r²SCAN gives monoclinic Rb<sub>2</sub>K<sub>2</sub>Cr<sub>2</sub>O<sub>5</sub> (space group P2<sub>1</sub>/c) a largest atomic spin magnetic moment of 2.900 μB.
PBE gives Cd3SeTe2 (space group P3m1) (P3m1 order with 33% unlike pairs) a ΔE<sub>f</sub> of -0.49 eV/atom.
PBEsol gives tetragonal CsKGe<sub>2</sub>Cl<sub>6</sub> (space group P4/mmm) (at 3 GPa) an a of 5.031 Å, a lattice parameter c of 10.07 Å, a ρ<sub>calc</sub> of 3.453 g/cm3, an avg. NN distance r<sub>NN</sub> of 2.714 Å, a d<sub>min</sub>(Ge–first shell) of 2.493 Å and a maximum first-shell bond length around germanium of 2.543 Å.
SCAN gives tetragonal Pb<sub>2</sub>HfTiO<sub>6</sub> (space group I4mm) a harmonic mean of the directional hole effective masses of 0.526 m_e.
r²SCAN gives tetragonal Sr<sub>3</sub>HfTiO<sub>7</sub> (space group I4mm) a harmonic mean of the directional hole effective masses of 1.431 m_e.
PET-OMAD-S (machine-learned potential) predicts that tetragonal SrAg<sub>2</sub>Al<sub>2</sub> (space group I4/mmm) has a compression modulus of 60 GPa.
MACE-MPA-0 (machine-learned potential) predicts that monoclinic PtCu<sub>5</sub> (space group P2/m) has a V/N of 12.8 A^3/atom.
HSE06 predicts that a sheet of ZrAsBr (+4% biaxial strain in its plane) (remark: doubtful) has a conduction band minimum below the vacuum level of 4.33 eV.
In experiments on Ge (Fd-3m), the Vickers hardness is 7.5 GPa (single crystal, 300 K), the longitudinal speed of sound is 5.41 km/s, the transverse speed of sound is 3.1 km/s (293 K) and the Debye temperature is 374 K. In experiments on Ge (diamond, Fd-3m), the Poisson's ratio is 0.27 (300 K). Tersoff (force field) gives Ge (space group P43212) an elastic stiffness constant C<sub>44</sub> of 22.91 GPa, an isotropic Poisson ratio (VRH) of 0.229, an empirical Vickers hardness estimate of 3.326 GPa, a polycrystalline longitudinal sound velocity of 3.363 km s⁻¹, a transverse acoustic velocity v<sub>T</sub> in polycrystalline form of 1.995 km s⁻¹ and a Θ<sub>D</sub> (elastic) of 235.5 K.
PET-OMat-S (machine-learned potential) gives tetragonal KNaLi<sub>2</sub>Se<sub>2</sub> (space group P4mm) a ΔE<sub>f</sub> of -1.18 eV/atom.
PBEsol predicts that NbSb2O6 (space group Pbca) has a ρ<sub>calc</sub> of 5.860 g/cm3, an avg. NN distance r<sub>NN</sub> of 2.012 Å, an a of 5.182 Å, a lattice constant b of 5.466 Å, a lattice parameter c of 17.31 Å and an average Sb-site bond length (7 nearest neighbors) of 2.395 Å.
PBE gives rhombohedral ordered Sc<sub>0.5</sub>In<sub>0.5</sub>N (space group R-3m) (+1.2% uniaxial strain along [1-100]) a lowest optical phonon frequency at Γ (imaginary shown as negative) of 118.6 1/cm and an average high-frequency dielectric constant of 9.302.
r2SCAN+rVV10 gives orthorhombic Al<sub>2</sub>NP (space group Amm2) (remark: doubtful: the gap is so narrow that the bands may be crossed or inverted) a theoretical smallest direct gap of 0.122 eV.
PBE+D3(BJ) predicts that monoclinic ordered In<sub>0.5</sub>Al<sub>0.5</sub>Se (space group Cm) (+1% uniaxial strain along [100]) has an a of 11.48 Å, a lattice constant b of 3.938 Å, a lattice parameter c of 13.45 Å, a ρ<sub>calc</sub> of 5.249 g/cm3, an avg. NN distance r<sub>NN</sub> of 2.574 Å and a d<sub>min</sub>(In–first shell) of 2.672 Å.
Experimentally, Sc2Co3Si (P63/mmc) has a volume of 13.96 Å³/atom (diffraction). PBE predicts that hexagonal Sc<sub>2</sub>Co<sub>3</sub>Si (space group P6<sub>3</sub>/mmc) has a V/N of 13.6 A^3/atom.
PBE0@PBE predicts that monoclinic ordered Ge<sub>0.125</sub>Si<sub>0.875</sub> (space group Pm) has a theoretical smallest direct gap of 1.856 eV.
PBE gives orthorhombic CsAuSe (space group Cmcm) (+3.6% uniaxial strain along [100], other dimensions held) an E<sub>strained</sub> − E<sub>unstrained</sub> of 3.850 meV atom⁻¹ and a tension-positive uniaxial stress of 0.834 GPa.
LDA predicts that ScB3N4 (space group Imm2) (remark: doubtful: it includes the strain energy of another functional's geometry) has a ΔE<sub>f</sub> of -0.75 eV/atom.
PET-OMat-S (machine-learned potential) predicts that orthorhombic GaAl<sub>2</sub>P<sub>2</sub>Sb (space group Imm2) (on the lattice of GaAl2P2As) has a compression modulus of 94 GPa.
In the lab, unstrained MgSiN2 (wurtzite-type superstructure, orthorhombic, Pna21) shows a band gap of 5.6 eV (powder, X-ray absorption and emission spectroscopy). GW (G₀W₀@PBE) gives trigonal MgSiN<sub>2</sub> (space group P3m1) (+1.5% biaxial strain in the (0001) plane, other dimensions held) a theoretical band gap of 2.53 eV.
Experiment gives HfO2 (phase not stated) a smallest direct gap of 5.9 eV. GW (G₀W₀@LDA) predicts that cubic HfO<sub>2</sub> has a theoretical smallest direct gap of 5.519 eV.
r²SCAN predicts that rock salt TiC (+3% biaxial strain in the (111) plane) (remark: without LO-TO splitting) has a maximum zone-center phonon frequency (no LO-TO splitting) of 476 1/cm.
LDA gives SnGeO2 (space group P4/nmm) (+1.5% biaxial strain in the (001) plane) a lowest optical phonon frequency at Γ (imaginary shown as negative) of 45.00 1/cm.
HSE06@PBE gives a sheet of GaSe an ionisation energy of 6.32 eV.
SevenNet-l3i5 (machine-learned potential) gives trigonal HfMoCN (space group P3m1) an elastic stiffness constant C<sub>44</sub> of 124.2 GPa, an isotropic Poisson ratio (VRH) of 0.343, a polycrystalline longitudinal sound velocity of 6.620 km s⁻¹, a transverse acoustic velocity v<sub>T</sub> in polycrystalline form of 3.240 km s⁻¹ and a Θ<sub>D</sub> (elastic) of 485.8 K.
PBEsol predicts that Ti2CSi (space group R-3m) has a ρ<sub>calc</sub> of 4.418 g/cm3, an avg. NN distance r<sub>NN</sub> of 2.250 Å, an a of 3.026 Å, a lattice parameter c of 19.31 Å and an average Ti-site bond length (3 nearest neighbors) of 2.101 Å.
PBE gives Na4IrO4 (space group I4/m) (-3.6% uniaxial strain along [110], other dimensions held) an avg. NN distance r<sub>NN</sub> of 2.093 Å, a d<sub>min</sub>(Ir–first shell) of 1.932 Å and a maximum first-shell bond length around iridium of 1.935 Å.
LDA predicts that trigonal ordered Mg<sub>0.5</sub>Zn<sub>0.5</sub>O (space group P3m1) (+1% biaxial strain in the (0001) plane) has an electron band mass of 0.24 m_e.
In the lab, IrO2 (P42/mnm) shows a volume of 10.68 Å³/atom (diffraction). r²SCAN gives fluorite-type IrO<sub>2</sub> a V/N of 10.0 A^3/atom.
WC gives trigonal B<sub>2</sub>NSb (space group P3m1) a mean density of states in a window of roughly ±0.2 eV centred on E<sub>F</sub> of 0.238 states/eV per atom and an average v<sub>F</sub> of 4.411 10⁵ m/s.
r²SCAN predicts that orthorhombic ZnHgSeTe (space group Pmm2) (remark: doubtful: it includes the strain energy of another functional's geometry) has a ΔE<sub>f</sub> of -0.42 eV/atom.
PBEsol predicts that tetragonal FePtPd<sub>2</sub>Ni<sub>4</sub> (space group P4mm) has a mean density of states in a window of roughly ±0.2 eV centred on E<sub>F</sub> of 1.255 states/eV per atom, a spin polarization ratio near the Fermi energy of -52.03 % and a largest atomic spin magnetic moment of 2.956 μB.